## Ca2SrNSb [P4/mmm, tetragonal]
HSE06 results
a-axis length: 4.885 Å
c lattice constant: 5.138 Å
volumetric mass density: 4.111 g/cm^3
average nearest-neighbor distance: 2.670 Å

## HfLuSbO6 [P312, trigonal]
r²SCAN results
mean atomic volume: 13 Å³ per atom

## Sn2VS5Se [P3m1, trigonal]
LDA results
calculated energy gap: 0.0 eV

## Sc2O2S [P-3m1, trigonal]
PBEsol results
lowest zone-centre optic mode frequency (negative when imaginary): 194.3 1/cm

## K2HSCl [P21/m, monoclinic]
r²SCAN results
lowest zone-centre optic mode frequency (negative when imaginary): 54.08 1/cm
average high-frequency dielectric constant: 2.456
direction-averaged n(0): 1.567

## Sc6InAlN8 [R3m]
HSE06 results
calculated energy gap: 1.4 eV

## Cd3SbCl3 [Pm, monoclinic]
evGW@r2SCAN results
calculated energy gap: 1.6 eV

## AlGa2ZnCa [I-4m2, tetragonal], (001) plane strained biaxially by +3%, remaining dimensions unchanged
PBEsol results
near-Fermi-level density of states (DOS, window half-width ≈ 0.2 eV): 0.239 states/eV per atom
strain energy per atom: 14.80 meV/atom
half-trace of the in-plane stress tensor (compression negative): 3.943 GPa

## FeV2 [Fddd, orthorhombic]
WC results
near-Fermi-level density of states (DOS, window half-width ≈ 0.2 eV): 0.890 states/eV per atom

## AgSiP [R3m, rhombohedral]
WC results
calculated E_g (direct): 1.006 eV

## quaternary Heusler SnNiCoMn
PBEsol results
mean atomic volume: 13 Å³ per atom

## Zn2Pt6N [Fm-3m, cubic]
PET-OMat-S (machine-learned potential) results
formation energy per atom: 0.0 eV atom⁻¹

## CdZnMg2Te4 [Pm, monoclinic], +2.4% (001) biaxial strain
r²SCAN results
mean atomic volume: 34 Å³ per atom

## CaZn2Ge2 [C2/m]
HSE12s results
near-Fermi-level density of states (DOS, window half-width ≈ 0.2 eV): 0.117 states/eV per atom

## CoPt [R-3m]
PBEsol results
near-Fermi-level density of states (DOS, window half-width ≈ 0.2 eV): 0.995 states/eV per atom
mean carrier speed at the Fermi energy: 3.847 10⁵ m/s
near-E_F spin polarization: -52.24 %
largest local magnetic moment (spin contribution): 1.874 μB
experimental value: CoPt (CuAuI type, P4/mmm): ordered moment = 1.6 μB (for Co, atomically ordered)

## Zn6SeSTe4 [I222, orthorhombic]
r²SCAN results
lowest zone-centre optic mode frequency (negative when imaginary): 51.61 1/cm

## HfSSe [P3m1, trigonal], at 0.5 GPa
rVV10 results
remark: without LO-TO splitting
ω_max(Γ): 311 1/cm

## SnAuCu [I4/mmm, tetragonal], uniaxial strain ε = +4.5% along [110]
HSE06 results
mean atomic volume: 19 Å³ per atom

## SnCaSrO4 [Pmc21, orthorhombic]
r²SCAN results
effective mass of electrons: 0.38 m₀

## NbZr3Hf2N6 [P-6m2, hexagonal]
PBEsol results
remark: without LO-TO splitting
ω_max(Γ): 659 1/cm

## AgBa2P [R-3m, rhombohedral]
DD-RSH-CAM results
calculated E_g (direct): 1.362 eV

## W2B [I4/mcm, tetragonal], uniaxial strain ε = +1.5% along [100]
r2SCAN+SOC results
mean atomic volume: 12 Å³ per atom
experimental value: unstrained W2B (I4/mcm): volume = 12.26 Å³/atom (diffraction)

## D03 AlFe3, +2.4% (111) biaxial strain
MEAM (force field) results
lowest zone-centre optic mode frequency (negative when imaginary): 212.2 1/cm

## Sr2YBiO6 [C2/m]
PBEsol results
effective mass of electrons: 0.50 m₀

## Al3AuPd2 [P4/mmm, tetragonal]
HSE06 results
K_0: 156 GPa

## ScSeF [C2/m]
rVV10 results
remark: without LO-TO splitting
ω_max(Γ): 376 1/cm

## V2Cd2O7 [C2/m, monoclinic]
r²SCAN results
mean interatomic distance between cadmium and its 6 nearest neighbouring atoms: 2.310 Å

## Ga2AlPd2Y [P-3m1, trigonal]
PET-OMat-S (machine-learned potential) results
lowest zone-centre optic mode frequency (negative when imaginary): 81.03 1/cm

## In4N3As [Pmm2, orthorhombic]
HSE12s results
calculated energy gap: 0.0 eV

## ZnSrOTe [Cmc21, orthorhombic]
PBEsol results
formation energy per atom: -1.6 eV atom⁻¹

## PtZr3Se8 [P-3m1, trigonal], at 1.5 GPa
r2SCAN+D3(BJ) results
volume change: -4.021 %

## In3ZnAsSe4 [P1, triclinic]
PBEsol results
formation energy per atom: -0.5 eV atom⁻¹